First-principles data

| crystal | symmetry | case | measured | method | remark | result |
|---|---|---|---|---|---|---|
| AgCuLa2 | R3m | - | - | vdW-DF | - | theoretical band-gap energy 0.00 eV |
| Pt2SSe | P-4m2 | -3% uniaxial strain parallel to [110] | - | mBJ | - | theoretical band-gap energy 0.58 eV |
| Be4Si3CN8 | C2 | -2.4% uniaxial strain parallel to [001] | - | r2SCAN | - | lowest optical phonon frequency at Γ (imaginary shown as negative) 200.7 1/cm; relative permittivity ε_r (electronic contribution, averaged over directions) 4.290; long-wavelength refractive index n_∞ averaged over polarisation directions 2.071 |
| Li2Bi2O2SSe | P4mm | - | - | rVV10 | - | m_e* 0.30 m0 |
| InZrHf | P4/nmm | - | - | PBEsol | - | lowest optical phonon frequency at Γ (imaginary shown as negative) 68.28 1/cm |
| TiWTa2 | F-43m | - | - | PET-OMAD-S (machine-learned potential) | - | G_H 27.70 GPa; VRH-averaged elastic modulus E 78.99 GPa; elastic stiffness coefficient c11 206.9 GPa; elastic stiffness coefficient c12 163.2 GPa; elastic stiffness coefficient c44 32.46 GPa; VRH Poisson's ratio 0.426 |
| AlGaIn2Sb2As2 | P1 | - | - | HSE06 | - | theoretical band-gap energy 0.88 eV |
| SiO2 (silicon dioxide) | P6322 | [11-20]–[1-100] shear strain: +3.38% | unstrained SiO2 (amorphous): electronic permittivity 2.13 (293 K, square of refractive index) | LDA | doubtful: the cells may differ in a second way, such as a distortion that only some of them made, so their differences needn't come from the stated change | relative permittivity ε_r (electronic contribution, averaged over directions) 2.179 |
| AlGaCu2Se2S2 | P1 | - | - | r2SCAN | - | orientationally averaged effective hole mass (harmonic average) 0.472 m0; max. Γ phonon freq. (computed cell) 427.3 1/cm; mixing enthalpy with respect to I-4 Cu2GaAlSe4 and I-4 Cu2GaAlS4 5.022 meV/atom |
| Be2STe | I-42d | +3.6% isotropic strain within the (001) plane | - | PBEsol | - | elastic strain energy 17.36 meV/atom; mean in-plane stress (negative in compression) 4.152 GPa |
| Ti2N | P-3m1 | +1.2% shear strain between [11-20] and [1-100] | - | HSE03 | without LO-TO splitting | highest-frequency Γ mode without LO–TO splitting 595 1/cm |
| Ni2CoPt6Mg3 | C2/m | - | - | SOGGA | - | mean atomic volume 13.8 Å^3/atom |
| Kr | Pm-3n | at 3 GPa | Kr (Fm-3m) at ambient pressure: band gap 11.6 eV (exciton series limit in absorption and reflection) | r²SCAN+D3(BJ) | - | theoretical lowest direct bandgap 7.816 eV |
| CdAl2O4 (cadmium aluminum oxide) | P-42m | - | - | HSE06 | doubtful: two programs disagree under PBEsol; without LO-TO splitting | highest-frequency Γ mode without LO–TO splitting 729 1/cm |
| orthorhombic BeSiN2 | Pna21 | +1.6% biaxial strain in the (001) plane | - | r2SCAN | without LO-TO splitting | highest-frequency Γ mode without LO–TO splitting 928 1/cm |
| Al3PtLa2CaGe2 | Amm2 | - | - | AM05 | - | DOS near E_F (about ±0.2 eV) 0.431 states/eV per atom |
| Ba2LiAuAs2 | P-6m2 | +2% biaxial strain in the (10-10) plane, other dimensions held | - | HISS+SOC | - | elastic strain energy 7.518 meV/atom; mean in-plane stress (negative in compression) 2.111 GPa |
| GaInSr | P3m1 | - | - | PBEsol | - | bulk modulus B_0 27 GPa |
| Sr2Cr3As2O2 | I-4m2 | at 8 GPa | - | MACE-MPA-0 (machine-learned potential) | - | mean atomic volume 15.9 Å^3/atom |
| NbMo2Ru9 | P-3m1 | - | - | r²SCAN-L | - | DOS near E_F (about ±0.4 eV) 1.040 states/eV per atom; mixing enthalpy with respect to Pm-3m NbRu3 and Pm-3m MoRu3 -2.392 meV/atom |
| GeSi2 | P3m1 | -2.4% uniaxial strain along [0001] | - | GFN1-xTB (tight binding) | - | mean atomic volume 22.4 Å^3/atom |
| In2Cu | P4/mmm | - | - | HSE06 | without LO-TO splitting | highest-frequency Γ mode without LO–TO splitting 173 1/cm |
| GaInZrSc | P4mm | - | - | AM05+SOC | doubtful: it includes the strain energy of another functional's geometry | enthalpy of formation -0.52 eV/atom |
| Al3Sc2YN6 | P3m1 | - | - | r2SCAN | - | unit cell dimension a 3.080 Å; unit-cell edge length c 15.13 Å; density ρ 4.595 g cm⁻³; average nearest-neighbor distance 2.161 Å |